DFT (LDA) gives ordered Zr0.5Ti0.5Ge [#166] a calculated E_gap of 0.0 eV.
rSCAN gives BaO6Ru2Sr [#44] a calculated E_gap of 0.0 eV.
DFT-r2SCAN gives Li3VO4 [Pmn21] (at 12 GPa) a calculated E_gap of 3.4 eV. In experiments on Li3VO4 (Pmn21) at ambient pressure, the optical gap is 3.87 eV (single crystal, UV-visible transmission edge).
DFT (LDA) predicts that ordered Cd0.5Hg0.5I2 [#12] has a calculated E_gap of 1.2 eV.
HSE06@PBE predicts that Cs2LiSbI6 [Fm-3m] (-1.5% biaxial strain in the (001) plane) has a calculated E_gap of 2.2 eV.
DFT-PBEsol predicts that TlI-type AgCl has a calculated E_gap of 0.3 eV. In the lab, AgCl (Fm-3m) shows a band gap of 3.2 eV (indirect).
DFT-PBEsol gives Co3FeMnNi3 [#25] a calculated E_gap of 0.0 eV.
PBE0@PBE gives MoSeTe3W [#156] (+2.4% biaxial strain in (0001), no Poisson relaxation) a calculated E_gap of 1.4 eV.
HSE06@PBE gives HgSSeZn [#160] (+1% uniaxial strain parallel to [11-20]) a calculated E_gap of 1.2 eV.
HSE03 predicts that O6Si2Sn [#21] (P = 4 GPa) has a calculated E_gap of 4.8 eV.
BLYP predicts that Nb has a calculated E_gap of 0.0 eV. Measurements on it find a band gap of 0 eV (a metal, no gap).
GLLB-SC gives AlN (+1.6% biaxial strain in (10-10), no Poisson relaxation) a calculated E_gap of 6.5 eV. When unstrained AlN (wurtzite, P63mc) is measured, the band gap is 6.0 eV (300 K).
GW (G₀W₀@PBE) predicts that AlAsAuI [#160] has a calculated E_gap of 1.7 eV.
HSE06@PBE predicts that a sheet of O3Br has a calculated E_gap of 2.6 eV.
DFT-PBE gives Al4Sr [#139] (same cell size and shape as SrGa4) a calculated E_gap of 0.0 eV.
vdW-DF-C09 gives N2SiZn [#160] a calculated E_gap of 0.7 eV.
DFT-PBEsol predicts that CoNiSi2 [#123] ((100) in-plane biaxial strain of -2.4%) has a calculated E_gap of 0.0 eV.
DFT-HSE06 gives an ultrathin sheet of BrClCu a calculated E_gap of 0.0 eV.
HSE06@PBE gives glaserite-type BaMgNa2O8P2 [#164] a calculated E_gap of 6.9 eV.
DFT-PBEsol gives CuZn5O6 [P3m1] (+2.25% shear strain between [11-20] and [0001]) a calculated E_gap of 0.0 eV.
HSE06@PBE gives ordered Ge0.5Si0.5O2 [#20] (+2% uniaxial strain parallel to [001]) a calculated E_gap of 6.1 eV.
PBE0@PBE predicts that HfLaNO2 [#51] (P = 3 GPa) has a calculated E_gap of 3.2 eV. In the lab, HfLaNO2 (Pnma) at ambient pressure shows a band gap of 3.35 eV.
HSE03 gives cubic NTa a calculated E_gap of 0.0 eV. When it is measured, the band gap is 0 eV (NaCl type, a metal, no gap).
GW (G₀W₀@PBE) gives Li2ZrF6 [P-31m] a calculated E_gap of 10.9 eV.
r2SCAN+D3(BJ) predicts that TiMo3S8 [P-6m2] (-2% biaxial strain in the (0001) plane) has a calculated E_gap of 0.0 eV.
DFT-PBE gives Bi3O6Sc [#156] a calculated E_gap of 1.5 eV.
DFT-PBE gives CoF4Mg [#65] a calculated E_gap of 0.6 eV.
r2SCANh predicts that O4TeTi [#65] has a calculated E_gap of 1.5 eV.
GW (G₀W₀@PBEsol) gives O6SnSr2Ti [#99] a calculated E_gap of 5.2 eV.
DFT-PBEsol predicts that MgSb2Zr [#166] (same cell size and shape as MgZrBi2) has a calculated E_gap of 0.0 eV.
PBE0@PBE gives Bi3GeSbTe7 [#156] (+2.4% uniaxial strain parallel to [11-20]) (remark: doubtful: the step to a band edge, which was taken from another method's bands, may not hold here) a calculated E_gap of 0.9 eV.
DFT-PBE predicts that MgCdCu2O4 [Pm] has a calculated E_gap of 0.0 eV.